First-principles data

[HSE06@PBE] orthorhombic ordered Cd0.25Zn0.75Se in Pmm2, +3.6% biaxial strain in the (100) plane, other dimensions held: computed band gap = 1.38 eV; vs experiment: Cd0.25Zn0.75Se (alloy, F-43m): band gap = 2.46 eV (film, 15 K, photoluminescence)
[HSE06] B3NP2 in P3m1: computed band gap = 1.27 eV
[PBE] monoclinic PtNi3Si4 in Pm, +1.2% biaxial strain in the (010) plane: computed band gap = 0.00 eV
[PBEsol] tetragonal rutile tin dioxide, at 6 GPa: computed band gap = 0.63 eV; vs experiment: SnO2 (P42/mnm): band gap = 3.5 eV (n-type electrode)
[PBE0@PBE] monoclinic hafnium tetrachloride in P2/c: computed band gap = 6.20 eV
[HSE06@PBE] cinnabar-type mercury(II) oxide, +1.5% biaxial strain in the (0001) plane: computed band gap = 2.27 eV; vs experiment: unstrained HgO (Pnma): band gap = 1.9 eV (powder)
[HSE06@PBE] tetragonal MgSnO2 in P4mm: computed band gap = 2.25 eV
[PBEsol] tetragonal silver(I,III) oxide in P42/mmc, +0.75% biaxial strain in the (001) plane: computed band gap = 0.00 eV; vs experiment: unstrained AgO (P21/c): band gap = 1.1 eV (upper end of a quoted experimental range)
[PBE+D3(BJ)] orthorhombic CdMgZn2Te4 in Pmm2, +4.5% uniaxial strain along [010], other dimensions held: computed band gap = 1.05 eV
[PW91] orthorhombic Ag2Ga2SeTe3 in Fmm2: computed band gap = 0.00 eV
[PBE0@PBE] rhombohedral Ga3LuO6 in R3: computed band gap = 5.11 eV
[B3LYP] orthorhombic KBiZr2O6 in Amm2: computed band gap = 5.20 eV
[LAK] hexagonal LuCo3B2 in P6/mmm: computed band gap = 0.00 eV; vs experiment: band gap = 0 eV (a metal, no gap)
[GW (G₀W₀@PBE)] wurtzite MgTe in P63mc, +4.5% biaxial strain in the (10-10) plane: computed band gap = 3.14 eV; vs experiment: unstrained MgTe (β, wurtzite, P63mc): band gap = 3.49 eV (direct)
[PBE] Hf4BNS2 in P-3m1: computed band gap = 0.00 eV
[r2SCAN] monoclinic AgAlTe2O8 in P2/c: computed band gap = 0.00 eV
[PW91] rhombohedral bismuth oxyselenide in R3m, on the lattice of Bi2O2Te: computed band gap = 1.23 eV
[mBJ] cubic zirconium tetraiodide in P-43m: computed band gap = 2.76 eV
[HSE06] rhombohedral Cr2AlNbSe6 in R3, -0.75% biaxial strain in the (0001) plane: computed band gap = 0.00 eV
[PBE] cubic zirconium dioxide, at 16 GPa: computed band gap = 3.48 eV; vs experiment: ZrO2 (cubic fluorite, Fm-3m) at ambient pressure: band gap = 5.8 eV (indirect)
[PBEsol] orthorhombic ordered Zr0.125Hf0.875Si in Pmmm, on the lattice of ZrTi7Si8: computed band gap = 0.00 eV
[mBJ] monoclinic Ti3SiO8 in P2/m: computed band gap = 2.52 eV
[RPBE] rhombohedral Ca3In3CdPb in R-3m, on the lattice of Ca3La3CdPb: computed band gap = 0.00 eV
[PBE0@PBE] trigonal InGaPAs in P3m1, +1% biaxial strain in the (11-20) plane: computed band gap = 1.60 eV